Computed values

crystal	space group	system	theory	remark	result	measured
Ga1 Mg1 S4 Sc1	Imma	Te atom occupying a S lattice site (next to 1 Ga, 1 Mg and 2 Sc), 1 in 16	LC-ωPBE	-	computed widest gap near the Fermi level 5.561 eV; computed gap between filled and empty levels 5.561 eV	-
Ag1 Cl6 Na1	P-1	neutral Li in an interstitial position, 32-atom cell	DD-RSH-CAM	doubtful	computed widest gap near the Fermi level 1.044 eV	-
Ge5 Si7	Pm	As atom occupying a Ge lattice site (site 1 of 5), 1 in 10	r²SCAN	-	computed widest gap near the Fermi level 0.557 eV; computed gap between filled and empty levels 0.000 eV	-
rock-salt aluminum nitride	-	Zn atom occupying an Al lattice site, 1 in 16	DSH	-	computed widest gap near the Fermi level 5.601 eV; computed gap between filled and empty levels 0.000 eV; largest spin moment on one atom 0.070 μB	undoped AlN (2H, P63mc): band gap = 6.2 eV (direct)
Cl2 Li1	P-1	Na atom occupying a Li lattice site, 1 in 8	evGW@r²SCAN	-	computed widest gap near the Fermi level 7.146 eV; computed gap between filled and empty levels 7.146 eV	-
Al1 Au1 Li1 Sc1	F-43m	-	GGA-PBEsol	-	computed widest gap near the Fermi level 0.447 eV; computed gap between filled and empty levels 0.447 eV	-
benitoite-type BaSi4O9	-	Te atom occupying a Si lattice site (6-fold site), 1 in 8	GW (G0W0 from HSE06)	-	computed widest gap near the Fermi level 5.838 eV; computed gap between filled and empty levels 5.838 eV	-
Cl4 Cs2 I2 Pd1	I4/mmm	-	HSE	-	computed widest gap near the Fermi level 1.674 eV; computed gap between filled and empty levels 1.674 eV	-
Cl1 Fe1 Li1 Mo1 O4	P21/m	Ga atom occupying a Fe lattice site, 1 in 4	HSE	doubtful	computed widest gap near the Fermi level 1.845 eV	-
Cl2 H8 N4 Zn1	C2/m	Se atom occupying a Cl lattice site, 1 in 6	GW (G0W0 from r²SCAN)	-	computed widest gap near the Fermi level 3.392 eV; computed gap between filled and empty levels 2.379 eV	-
As1 Ga6 In2 P7	R3m	-	B1WC	-	computed widest gap near the Fermi level 1.734 eV; computed gap between filled and empty levels 1.734 eV	-
post-perovskite magnesium metagermanate	Cmcm	Be atom occupying a Mg lattice site, 1 in 6	HSE	-	computed widest gap near the Fermi level 4.696 eV; computed gap between filled and empty levels 4.696 eV	undoped MgGeO3 (Pbca): optical gap = 5.68 eV (polycrystal, 295 K, diffuse reflectance)
Ag3 P1 Se4	Pmn21	Ru atom occupying a P lattice site, 1 in 4	HSE	doubtful	computed widest gap near the Fermi level 0.723 eV	-
Ca2Nb2O7	Fd-3m	Sn substituting for Nb, 1 in 8	r²SCAN+D3(BJ)-ATM	-	computed widest gap near the Fermi level 2.712 eV; computed gap between filled and empty levels 0.000 eV	undoped Ca2Nb2O7 (phase not stated): band gap = 4.3 eV (powder)
InAlAsSb	P3m1	neutral As-on-Sb antisite (next to 4 In), 32-atom cell	HSE	-	computed widest gap near the Fermi level 0.435 eV; computed gap between filled and empty levels 0.435 eV	-
MgGa2SnO6	P-3m1	-	DD-r²SCANH	-	computed widest gap near the Fermi level 2.933 eV; computed gap between filled and empty levels 2.933 eV	-